Crystal & Space group & Case & Theory & Remark & Result & measured \\
\hline
H$_{6}$O$_{2}$ICl & No. 160 & - & rVV10 & - & Hill shear modulus 6.63 GPa; Hill-averaged Young's modulus 16.99 GPa; elastic stiffness c11 32.17 GPa; elastic stiffness c12 14.29 GPa; elastic stiffness c13 9.58 GPa; elastic stiffness c33 10.36 GPa & - \\
Sc3Ru2Ni & Cmmm & - & r2SCAN-L & - & density of states within about 0.2 eV of the Fermi energy 0.467 states/eV per atom & - \\
ScBiAs$_{2}$Se$_{4}$Te$_{2}$ & No. 8 & - & PET-OMAD-S+D3(BJ) (machine-learned potential) & - & formation energy per atom -0.5 eV atom⁻¹ & - \\
SiSn & No. 44 & - & GGA-PBEsol & - & volume 28 Å³ per atom & - \\
Sr$_{2}$As$_{2}$O$_{2}$Se$_{3}$ & No. 12 & - & GGA-PBEsol & - & volume 21 Å³ per atom & - \\
Rb2SrOsO6 & Fm-3m & - & r2SCAN meta-GGA & - & low-frequency dielectric constant 14 & - \\
Mg$_{2}$Se$_{3}$S & No. 6 & - & HSE06 hybrid DFT & doubtful & hole effective mass (harmonic mean over directions) 0.552 m_e & - \\
silver copper titanium telluride Ag$_{2}$Cu$_{2}$TiTe$_{4}$ & No. 121 & - & HSE06 hybrid DFT & - & lattice parameter a 6.115 Å; unit-cell edge length c 13.05 Å; volumetric mass density 6.134 g/cm³; mean nearest-neighbour (NN) spacing 2.642 Å; d$_{min}$(Ti–first shell) 2.635 Å; maximum first-shell bond length around titanium 2.635 Å & - \\
InAl$_{3}$PSb$_{3}$ & No. 160 & uniaxial strain ε = -3% along [11$\bar{2}$0] & PET-OMAD-S+D3(BJ) (machine-learned potential) & - & strain energy E$_{s}$ 5.935 meV atom⁻¹; σ$_{uniaxial}$ (tensile > 0) -2.325 GPa & - \\
beryllium mercury zinc telluride Be$_{2}$HgZnTe$_{4}$ & No. 25 & - & HSE06 hybrid DFT & - & volume 27 Å³ per atom & - \\
MgZnSeTe & No. 160 & - & r2SCAN+SOC & doubtful: it includes the strain energy of another functional's geometry & formation energy per atom -1.0 eV atom⁻¹ & - \\
BaLa intermetallic & No. 187 & - & HSE06 hybrid DFT & - & bulk modulus 15 GPa & - \\
hafnium tantalum aluminum carbide Hf$_{3}$TaAl$_{2}$C$_{2}$ & No. 156 & - & SOGGA & - & calculated band gap E$_{g}$ 0.0 eV & - \\
Ru4NiAu & P4/mmm & - & r2SCAN+rVV10 & - & density of states within about 0.2 eV of the Fermi energy 1.030 states/eV per atom; spin polarization near E$_{F}$ -9.78 %; max. atomic spin moment m$_{s}$ 0.622 Bohr magnetons & - \\
HfTi$_{2}$Au intermetallic & No. 123 & same cell size and shape as HfZr$_{2}$Au & GGA-PBEsol & - & density of states within about 0.2 eV of the Fermi energy 1.198 states/eV per atom; average band velocity magnitude at E$_{F}$ 1.938 10⁵ m/s & - \\
chalcopyrite ZnGeAs$_{2}$ & - & uniaxial strain ε = -2% along [100] & SevenNet-0 (machine-learned potential) & without LO-TO splitting & highest Γ-point phonon frequency 227 cm⁻¹ & unstrained ZnGeAs2 (I-42d): highest zone-centre phonon = 276 cm⁻¹ (room-temperature micro-Raman) \\